Computed values

monoclinic NbAs<sub>2</sub> (C2/m, no. 12)
functional: PBE
unit cell dimension a: 9.431 Å
cell length b: 3.409 Å
c: 7.861 Å
D<sub>calc</sub>: 7.325 g/cc
mean nearest-neighbor separation: 2.626 Å
lattice angle β of the conventional cell: 119.4 °
expt.: a = 9.402, b = 3.395, c = 7.821 Å (powder X-ray diffraction, on the paper's own axes), density = 7.41 g/cm³ (monoclinic)

tetragonal TiZrPb<sub>2</sub>O<sub>6</sub> (I4mm, no. 107)
functional: r2SCAN
unit cell dimension a: 5.693 Å
c: 8.369 Å

half-Heusler LuPtBi (F-43m)
functional: LDA
unit cell dimension a: 6.531 Å
expt.: a = 6.58 Å (half-Heusler (MgAgAs type), single crystal, X-ray diffraction)

trigonal ZrSnS<sub>2</sub>Se<sub>2</sub> (P3m1, no. 156), vanadium substitutional on Sn, 1 in 4
functional: r²SCAN+D3(BJ)
unit cell dimension a: 3.718 Å
c: 11.95 Å
mean distance between the dopant and its 6 nearest neighbours: 2.495 Å
atomic volume change ΔΩ/Ω<sub>0</sub>: -2.058 %